Calculated properties

1. orthorhombic AgSbSe [#62]: r²SCAN ΔH_f -0.13 eV per atom
2. rhombohedral LiHfS2 [#160]: r²SCAN ΔH_f -1.65 eV per atom
3. CuAu-ordered InGaSb2: r²SCAN ΔH_f -0.22 eV per atom
4. orthorhombic La2GeAs [#63]: r²SCAN ΔH_f -1.37 eV per atom
5. monoclinic Sc3Te2Se [#12]: r²SCAN ΔH_f -1.46 eV per atom
6. cubic Ta8CN7 [#225]: r²SCAN ΔH_f -0.95 eV per atom
7. SbAs3Se6 [P21/m]: r2SCAN+rVV10 ΔH_f -0.15 eV per atom
8. orthorhombic MgZnSe2 [#31]: HSE ΔH_f -1.13 eV per atom
9. kanonaite (MnAlSiO5): r2SCAN+U ΔH_f -2.88 eV per atom
10. orthorhombic KFe2S3 [#63]: r²SCAN ΔH_f -0.91 eV per atom
11. La5PdSe4 [I4/mmm]: r2SCAN+rVV10 ΔH_f -1.95 eV per atom
12. tetragonal CaSbS2F [#129]: optB86b-vdW ΔH_f -1.84 eV per atom
13. Y6MoO12 [R-3]: HSE ΔH_f -3.38 eV per atom
14. BaCuSb [P63/mmc]: r²SCAN ΔH_f -0.84 eV per atom
15. Fe2O(BO3) [P21/c]: r2SCAN+U+rVV10 ΔH_f -1.99 eV per atom
16. CuGaGeS4 [I-4]: r²SCAN ΔH_f -0.58 eV per atom
17. Ba7Pd5 [C2/m]: r²SCAN ΔH_f -0.48 eV per atom
18. MgCdSn2P4 [I-4]: r²SCAN ΔH_f -0.30 eV per atom
19. K2ZrSi3O9 [P63/m]: r²SCAN ΔH_f -3.06 eV per atom; vs experiment: formation enthalpy = -4569.9 kJ/mol (wadeite, 298 K, drop-solution calorimetry)
20. monoclinic Mg2VBr6 [#12]: r2SCAN+U+rVV10 ΔH_f -1.54 eV per atom
21. rhombohedral CdSn2As2 [#166]: r2SCAN+rVV10 ΔH_f -0.10 eV per atom
22. Nb6GeC3 [P21/m]: r²SCAN ΔH_f -0.51 eV per atom
23. triclinic GeSiTe3 [#2]: r²SCAN ΔH_f -0.07 eV per atom
24. rhombohedral Sr2PtGa [#160]: optB86b-vdW ΔH_f -0.67 eV per atom
25. La5ZnI4 [I4/m]: r2SCAN+rVV10 ΔH_f -1.04 eV per atom
26. monoclinic NaCu3As2 [#12]: r2SCAN+rVV10 ΔH_f -0.20 eV per atom
27. sinnerite (Cu6As4S9): r2SCAN+rVV10 ΔH_f -0.27 eV per atom; vs experiment: formation enthalpy = -434 kJ/mol (at 298 K, by electromotive force measurements)
28. rhombohedral Mn2Fe5Al [#166]: r²SCAN ΔH_f 0.04 eV per atom
29. tetragonal MgIn2SnSb4 [#121]: HSEsol ΔH_f -0.19 eV per atom
30. hexagonal Ce3Al: r²SCAN ΔH_f -0.21 eV per atom; vs experiment: formation enthalpy = -0.239 eV/atom (298 K)
31. ScBC [P63/mmc]: r²SCAN ΔH_f -0.66 eV per atom
32. triclinic Fe13Ge2 [#2]: r²SCAN ΔH_f -0.04 eV per atom